Simulation summary

- La₃Cu₄Al₄ [I4̄3m, no. 217]: DFT (PBEsol) mass density 5.913 g/cm³, average nearest-neighbour interatomic distance 2.576 Å, lattice constant a 7.591 Å, average nearest-neighbor distance at the 4-coordinate Al site 2.516 Å
- VNb₃Mo₃Al [R3, no. 146]: RPA@r2SCAN formation energy from the elements -0.1 eV/atom
- BiOF [R-3m]: r2SCAN meta-GGA cell volume per atom 15 Å^3/atom [experimental value: BiOF (P4/nmm): volume = 14.57 Å³/atom (diffraction)]
- MgPb₃S₄ [R3̄m, no. 166]: LAK (remark: doubtful: it includes the strain energy of another functional's geometry) formation energy from the elements -0.9 eV/atom
- monoclinic YNbO₄, applied [100]–[010] shear of +1.12%: DFT (PBEsol) calculated bandgap 3.5 eV [experimental value: unstrained YNbO4 (monoclinic fergusonite, C2/c): band gap = 4.56 eV (powder, 300 K, diffuse reflectance)]
- ordered Mg₀.₂₅Zn₀.₇₅Se₀.₅Te₀.₅ [Cmm2, no. 35]: DFT (PBEsol) B0 52 GPa
- SrCaY4O8 [F-43m], -0.8% biaxial strain in the (001) plane: HSE06 hybrid DFT calculated bandgap 5.5 eV
- Al₈N₂AsP₃Sb₂ [C2, no. 5]: DFT-LDA hole effective mass (harmonic mean over directions) 0.799 mₑ
- Ba₂LaSbO₆ [Fm3̄m, no. 225]: DFT (PBEsol) formation energy from the elements -2.7 eV/atom
- W₃Co₂Al₃ [P6̄2m, no. 189], +1.2% equibiaxial strain in (112̄0): MACE-MPA-0 (machine-learned potential) strain energy Es 2.684 meV atom⁻¹, mean in-plane stress (negative in compression) 2.571 GPa
- Co₂NiPd [P2₁/m, no. 11], fixed Co₂NiCu cell: HSE12s (remark: doubtful: the run may have ended in a false, metastable or unconverged electronic or spin state) magnetic moment 1.3 μB per atom
- CrSbF₆ [R3̄, no. 148]: DFT (PBEsol) magnetic moment 0.4 μB per atom
- PdNi2AuIn6 [Pm]: SevenNet-0 (machine-learned potential) (remark: without LO-TO splitting) highest optical phonon frequency at Γ 171 cm⁻¹
- Cu₂MnHfS₄ [I4̄2m, no. 121], +1% equibiaxial strain in (010): r2SCAN meta-GGA magnetic moment 0.0 μB per atom
- Ni3Au2AgGe2 [Amm2]: PET-OMat-S (machine-learned potential) cell volume per atom 15 Å^3/atom
- MgAl₂GeO₆ [P3̄m1, no. 164]: DFT-LDA cell volume per atom 10 Å^3/atom